Formula, Space group, Case, Theory, Remark, Result, experimental value
Mg2GdLi, I4/mmm, -, PBEsol+U, -, magnetization M 0.0 μB/atom, -
Ru3Co2Al5, R-3m, -, r2SCAN, -, mean density of states in a window of roughly ±0.2 eV centred on E_F 0.554 states/eV per atom, -
Cd2Hg3S2Se3, Cm, -3.6% biaxial strain in the (100) plane, r2SCAN, -, a-axis lattice constant 14.34 Å; b-axis lattice constant 4.142 Å; unit-cell edge length c 10.13 Å; density 6.931 g/cc; mean NN distance 2.569 Å; maximum distance from S to its first-shell neighbors 2.587 Å, -
RbYIn2I6, R3, -, r2SCAN-L, doubtful: it includes the strain energy of another functional's geometry, formation energy -1.3 eV/atom, -
BSb (boron antimonide), P42/mnm, +1.2% shear strain between [110] and [001], r2SCAN, -, CBM effective mass 0.36 m0, -
La2Ta2C3, C2/m, -, r2SCAN, -, average Ta-site bond length (4 nearest neighbors) 2.151 Å, -
Ba3MnSb2O6, P-3m1, at 6 GPa, r2SCAN, -, volume 16 A^3/atom, -
PuPb, Cmmm, -, LDA, -, calculated band gap E_g 0.0 eV, -
Cu3Ni3Sn2, Pm, -1.2% biaxial strain in the (010) plane, r2SCAN, -, mean density of states in a window of roughly ±0.2 eV centred on E_F 0.446 states/eV per atom; E_strained − E_unstrained 3.344 meV atom⁻¹; average in-plane stress (σ_xx + σ_yy)/2 (tensile > 0) -3.301 GPa, -
CdSb4Te7, P-3m1, -, LDA, doubtful: it includes the strain energy of another functional's geometry, formation energy -0.1 eV/atom, -
AgNi8CuSn2, P3m1, -, r2SCAN, -, density 9.678 g/cc; mean NN distance 2.503 Å; a-axis lattice constant 4.139 Å; unit-cell edge length c 10.16 Å; average Ag-site bond length (8 nearest neighbors) 2.527 Å, -
Sr2SiO4 (strontium orthosilicate), I4/mmm, -, B3PW91, -, calculated lowest direct bandgap 6.554 eV, -
PbO2, Pnma, +1% uniaxial strain along [010], r2SCAN, -, volume 13 A^3/atom, unstrained PbO2 (P42/mnm): volume = 13.88 Å³/atom (diffraction)
NaRhS2, R-3m, -, PBEsol, -, θ_D^el 361.4 K, -
IrGe, P63/mmc, -, PBEsol, -, longitudinal sound speed in the polycrystalline material 4.699 km s⁻¹; transverse sound velocity v_t of the polycrystalline aggregate 2.281 km s⁻¹; θ_D^el 302.8 K, "IrGe (orthorhombic MnP-type, Pnma): Debye temperature = 158 K (ceramic, calorimetric, low-temperature specific heat fit below 6 K)"
Mg2CoSn, P63/mmc, -, TPSS, -, mean density of states in a window of roughly ±0.2 eV centred on E_F 0.566 states/eV per atom, -
La3Pt2CuIn3, P-62m, -, optB86b-vdW, doubtful: it includes the strain energy of another functional's geometry, formation energy -0.8 eV/atom, -
Mg3Zn5S6Te2, P3m1, -, PBEsol, -, CBM effective mass 0.18 m0, -
HfCr4In3, P4/mmm, -, LDA, doubtful: it includes the strain energy of another functional's geometry, formation energy 0.4 eV/atom, -
Ni6AlTe2, I4mm, -1.5% uniaxial strain along [001], r2SCAN, -, volume 14 A^3/atom, -
Al3Te2, R-3m, -, RPA@r2SCAN, -, formation energy -0.2 eV/atom, -
In3AlP2Sb2, Cm, -, SevenNet-0 (machine-learned potential), -, bulk elastic modulus 46 GPa, -
K2NaYb3S6, C2/m, -, r2SCAN, "doubtful: a missing or small moment may come from starting with too little spin, or none", calculated band gap E_g 0.0 eV, -
HfSnMgN, Cmcm, -, HISS, -, mean density of states in a window of roughly ±0.2 eV centred on E_F 0.292 states/eV per atom, -
GdCuOSe, P4/nmm, -, r2SCAN, -, Hill shear modulus 38.96 GPa; E_VRH 102.0 GPa; C11 185.1 GPa; C12 51.88 GPa; C13 58.88 GPa; C33 112.3 GPa, -
NiSeO3 (nickel selenite), Pnma, -1.5% biaxial strain in the (001) plane, PBEsol, not the ground state, volume 10 A^3/atom, -
TaCu4Al3, P4/mmm, -, HSE06, -, lowest zone-center optical phonon frequency (negative if imaginary) 84.81 cm⁻¹, -
LiY2Cu2, P4/mbm, at 4 GPa, HSE06, doubtful, mean density of states in a window of roughly ±0.2 eV centred on E_F 0.680 states/eV per atom, -
Ni3AuCu2Sn2, Amm2, -, PBEsol, -, formation energy -0.1 eV/atom, -
Ti4RuAu, P4/mmm, -, optPBE-vdW, -, formation energy -0.4 eV/atom, -
Hg2Zn5S5Se2, R3m, -, Stillinger-Weber (force field), without LO-TO splitting, highest Γ-point phonon frequency 452 cm⁻¹, -
Rh7Zn, Fm-3m, -, PET-OMat-S (machine-learned potential), without LO-TO splitting, highest Γ-point phonon frequency 248 cm⁻¹, -